magnesium metaphosphate (C2/c, monoclinic) by DD-r2SCANH → calculated VBM–CBM gap 10.42 eV
BaZnSb (P4/nmm, tetragonal) by r2SCAN → average volume per atom 30.9 Å³/atom
Rb2LuMnO4 (P-1) by r2SCAN+U+rVV10 → calculated VBM–CBM gap 2.27 eV
Li4CrMn2P3 (Cmme, orthorhombic) by r2SCAN → average volume per atom 14.9 Å³/atom
Mg2MnO3 (I4/mmm) by r2SCAN+U → magnetic moment 0.00 Bohr magnetons per atom
Cs2ZnSiS4 (C2, monoclinic) by r2SCAN+rVV10 → average volume per atom 29.5 Å³/atom
RbAu3Se2 (P-3m1) by HSE06 → magnetic moment 0.00 Bohr magnetons per atom
IrTe6Br3 (R-3c, rhombohedral) by HSE06 → calculated VBM–CBM gap 1.67 eV
Na2SiSe3 (C2/m, monoclinic) by HSE06 → calculated minimum vertical gap between the valence and conduction bands 2.76 eV
CeSc2Si2H (I4/mmm) by r2SCAN → maximum local moment m_max 0.85 Bohr magnetons, magnetization 0.09 T, magnitude of the spin polarization at the Fermi level 54 %, energy by which FM order is favored over the best competing order -25 meV per magnetic atom
KBa4BiP2 (C2/c), no spin by r2SCAN+rVV10 → mass density 4.62 g/cm^3, atomisation energy per atom 3.55 eV per atom
Na2ZrS3 (P21/m) by rev-vdW-DF2 → E_form -1.54 eV per atom
vanadium(II) bromide (P-3m1, trigonal) by HSE06 → calculated minimum vertical gap between the valence and conduction bands 4.02 eV
NaLiTeO4 (P2/m) by r2SCAN+rVV10 → calculated VBM–CBM gap 2.63 eV
NiCoFe2Se8 (P21/c, monoclinic) by r2SCAN+rVV10 → mass density 7.19 g/cm^3, energy above the convex hull of competing phases 23 meV/atom, atomisation energy per atom 3.77 eV per atom, DOS at EF 0.15 per eV per atom
MgPtTe2Br2 (P3m1, trigonal) by HSE06 → calculated minimum vertical gap between the valence and conduction bands 1.65 eV
rubidium aluminate (I-42d, tetragonal) by PBE → calculated VBM–CBM gap 3.83 eV
Ba2BN2H3 (Cm, monoclinic) by r2SCAN → E_form -0.79 eV per atom
phosphorus tribromide (Pnma, orthorhombic) by r2SCAN+rVV10 → average volume per atom 31.6 Å³/atom
HgIBr (Cmc21) by PBE → magnetic moment 0.00 Bohr magnetons per atom
LiClO4 (I41/amd) by rev-vdW-DF2 → E_form -0.58 eV per atom; vs experiment: LiClO4 (Pnma): formation enthalpy = -380 kJ/mol (at 298 K, by solution calorimetry)
Cs2NaAgF6 (Fm-3m, cubic) by r2SCAN → average volume per atom 17.3 Å³/atom
CaNpNi8B2 (P6/mmm, hexagonal) by r2SCAN → maximum local moment m_max 3.32 Bohr magnetons, magnetization 0.02 T, energy by which FM order is favored over the best competing order -10 meV per magnetic atom
CsBa2InPa2O9 (P3m1, trigonal) by r2SCAN → E_form -3.18 eV per atom
strontium mononitride (Immm, orthorhombic) by r2SCAN → calculated VBM–CBM gap 0.26 eV
Na5VO4F2 (P21) by DD-r2SCANH → calculated VBM–CBM gap 8.49 eV
In3(PO4)2 (I-43d, cubic) by an optimally tuned hybrid with spin-orbit coupling → calculated VBM–CBM gap 5.81 eV
LiBaMnAs2 (I-4m2, tetragonal), double counting: fixed, kelvin: 600 by PBEsol+DMFT at 600 K with a fixed double counting → DMFT magnetic-ion character of the band-edge states (lesser of the two edge values, 0 if there is no gap or a broad band defines it) 0.0 %
3R-molybdenum disulfide by r2SCAN+D4 → mass density 4.89 g/cm^3, energy above the convex hull of competing phases -256 meV/atom; vs experiment: density = 5.0098 g/cm³ (3R, single crystal)
RbLi3SiO4 (P-1) by r2SCAN → E_form -2.43 eV per atom
Fe2CoB (I-4, tetragonal) by PBE → E_form -0.21 eV per atom
cadmium thiogallate (CdGa2S4) by HSEsol → calculated minimum vertical gap between the valence and conduction bands 3.30 eV, mass density 4.07 g/cm^3; vs experiment: smallest direct gap = 3.25 eV (thiogallate, 300 K, forbidden transition, optical), density = 4.032 g/cm³ (tetragonal chalcopyrite type, calculated from lattice parameters)